Calculated properties

## SrCs2I3Cl in #71
HLE17 results
remark: doubtful
hole eff. mass (directional harmonic avg.): 2.840 m_0

## Pb3STeSe in #12
r2SCAN results
formation energy: -0.60 eV/atom

## Cd2SiGePSbAs2 in #1
PBEsol results
remark: doubtful: the gap is so narrow that the bands may be inverted
hole eff. mass (directional harmonic avg.): 0.069 m_0

## T′-La2CuO4 in I4/mmm, -1.5% biaxial strain in the (100) plane
PBEsol results
remark: without LO-TO splitting
ω_max(Γ): 492 cm-1
lab value: unstrained La2CuO4 (Cmce): highest zone-centre phonon = 684 cm⁻¹ (10 K, infrared reflectance with Kramers-Kronig analysis)

## AgNaAsCl6 in #5
optB88-vdW results
formation energy: -1.00 eV/atom

## lead magnesium sulfide Pb4MgS5 in #166, under an applied pressure of 0.5 GPa
HSE06 results
length of lattice vector a: 4.089 Å
unit-cell parameter c: 50.80 Å
volumetric mass density: 6.862 g/cc
average nearest-neighbor distance ⟨dNN⟩: 2.880 Å
minimum first-shell distance around Mg: 2.720 Å
longest center-to-vertex distance in the Mg coordination polyhedron: 2.720 Å

## Sr2Ge3Al in #187
r2SCAN results
volumetric mass density: 4.566 g/cc
average nearest-neighbor distance ⟨dNN⟩: 2.796 Å
length of lattice vector a: 4.360 Å
unit-cell parameter c: 9.282 Å
average distance from the Ge site to its 3 nearest neighbors: 2.517 Å

## NaGeCl3 in #161
r2SCAN+D3(BJ)-ATM results
lowest zone-center optical phonon frequency (negative if imaginary): 35.54 cm-1
one-third of the trace of the high-frequency dielectric tensor: 2.864
long-wavelength refractive index n∞ averaged over polarisation directions: 1.692
birefringence Δn (ne − no): -0.025

## Hg3Zn3SeS3Te2 in Cm
LDA results
remark: doubtful: it includes the strain energy of another functional's geometry
Hg3Zn3Se4Te2–Hg3Zn3S4Te2 mixing energy (Cm endmembers as reference): 0.051 meV/atom

## intermetallic ZrPdIn2 in #123
PET-MAD-S 1.6 (machine-learned potential) results
V/N: 19.6 Å³/atom

## Sn3V2S7Se3 in #156
PBEsol+SOC results
density of electronic states g(E) within roughly 0.4 eV on either side of the Fermi level: 0.394 states/eV per atom
maximum local spin moment: 1.256 Bohr magnetons
maximum absolute local orbital moment: 0.022 Bohr magnetons

## Cd2SiSeS3 in #1, at the lattice parameters of Hg2SiSeS3
r2SCAN results
remark: without LO-TO splitting
ω_max(Γ): 509 cm-1

## NaInCl4 (sodium tetrachloroindate) in #82
HSE06 results
remark: doubtful: it relaxed to a cell whose proportions differ from the given one's by over 8%
V/N: 38.8 Å³/atom

## intermetallic Ti2RhPtGa2 in #187, +0.8% isotropic strain within the (0001) plane
r2SCAN results
strain perpendicular to the (0001) plane: -0.735 %

## K2NiF4-type Rb2ZnF4 in I4/mmm
HSE06+BSE results
EB of the lowest-lying direct exciton: 1.863 eV
E_opt (first bright exciton): 6.662 eV
refractive index at λ = 589 nm from the Bethe–Salpeter equation: 1.551

## half-Heusler BiCoHf
evGW0@r2SCAN results
theoretical energy gap: 0.78 eV